Crystal & Space group & Theory & Volume [Å³ per atom] & expt. \\
\hline
BiCuOS & P4/nmm, #129 & HSE06 hybrid DFT & 16.0 & - \\
LaIn$_3$ & Pm$\bar{3}$m, #221 & r2SCAN+rVV10 & 26.6 & - \\
W$_2$B$_2$O$_9$ & Cmm2, #35 & r2SCAN meta-GGA & 16.4 & - \\
spinel MgSc$_2$Se$_4$ & Fd$\bar{3}$m, #227 & r2SCAN+rVV10 & 24.7 & - \\
BaCu2Se2 & Pnma & HSE06 hybrid DFT & 22.0 & volume = 21.75 Å³/atom (diffraction) \\
Zr2InC MAX phase & P63/mmc & r2SCAN+rVV10 & 18.2 & - \\
NbTcO6 & R3 & vdW-DF-cx & 13.1 & - \\
TiTaTe$_4$ & P2/m, #10 & r2SCAN+rVV10 & 27.4 & - \\
Al$_2$Hf$_5$N$_3$ & R$\bar{3}$m, #166 & r2SCAN meta-GGA & 14.8 & - \\
NaIrO$_3$ & Pm$\bar{3}$m, #221 & r2SCAN meta-GGA & 11.4 & - \\
Tl$_2$PtBr$_4$ & Cmmm, #65 & rev-vdW-DF2 & 33.1 & - \\
BiI$_2$Cl & Immm, #71 & r2SCAN+rVV10 & 38.9 & - \\